Computed values

Ti5SiSb2 (space group #63) by DFT-r2SCAN => G 55 GPa, modulus of elasticity in tension 143 GPa
Gd3RuO6 (space group #14) by DFT-r2SCAN => G 53 GPa, modulus of elasticity in tension 143 GPa
Ni2Zn2H (space group #64) by DFT-r2SCAN => G 33.1 GPa, modulus of elasticity in tension 92.7 GPa
Mg3GePo4 (space group #221) by DFT-r2SCAN => G 29 GPa, modulus of elasticity in tension 73 GPa
LaNiSi (space group P-6m2) by DFT-r2SCAN => G 28 GPa, modulus of elasticity in tension 76 GPa
BeB2N2 (space group Pnnm) by DFT-r2SCAN => G 169 GPa, modulus of elasticity in tension 425 GPa
Mg3IrO6 (space group #148) by DFT-r2SCAN => G 69 GPa, modulus of elasticity in tension 180 GPa
LiYTeS (space group #160) by r2SCAN+rVV10 => G 20 GPa, modulus of elasticity in tension 52 GPa
LaPtAu (space group #189) by DFT-r2SCAN => G 14.1 GPa, modulus of elasticity in tension 40.4 GPa
Mn2CoIr (space group P4/mmm) by DFT-r2SCAN => G 107 GPa, modulus of elasticity in tension 264 GPa
TlBiO4 (space group #13) by DFT-r2SCAN => G 40 GPa, modulus of elasticity in tension 106 GPa
Mo2MnAl2B2 (space group #65) by DFT-r2SCAN => G 123 GPa, modulus of elasticity in tension 303 GPa
Fe2Rh3Si (space group #12) by DFT-r2SCAN => G 91 GPa, modulus of elasticity in tension 240 GPa
Li2MgCdHfO5 (space group P1) by DFT-r2SCAN => G 71 GPa, modulus of elasticity in tension 181 GPa
Hf3Mn4Ni9 (space group #164) by DFT-r2SCAN => G 75 GPa, modulus of elasticity in tension 190 GPa
CaLaMgTaO6 (space group #7) by DFT-r2SCAN => G 84 GPa, modulus of elasticity in tension 213 GPa
Ni2FeGe (space group Fm-3m) by DFT-r2SCAN => G 44 GPa, modulus of elasticity in tension 122 GPa
Fe3O4 (space group P2/m) by r2SCAN+U => G 61 GPa, modulus of elasticity in tension 164 GPa; vs measured: Fe3O4 (Fd-3m): shear modulus = 55.5 GPa (ultrasonic interferometry in a multi-anvil press); Fe3O4 (magnetite, Fd-3m): Young's modulus = 230.3 GPa (298 K, average value)
lanthanum aluminum oxide (space group #15) by DFT-r2SCAN => G 59 GPa, modulus of elasticity in tension 152 GPa
MnNbN (space group #129) by DFT-r2SCAN => G 122 GPa, modulus of elasticity in tension 305 GPa
Ba3Nb2Mo2O12 (space group #166) by DFT-PBEsol => G 114 GPa, modulus of elasticity in tension 287 GPa
CaBe5P4 (space group P2/m) by DFT-r2SCAN => G 68 GPa, modulus of elasticity in tension 162 GPa
WO (space group P42/mmc) by r2SCAN+U => G 65 GPa, modulus of elasticity in tension 171 GPa
ZrTc (space group Pm-3m) by DFT-r2SCAN => G 70 GPa, modulus of elasticity in tension 186 GPa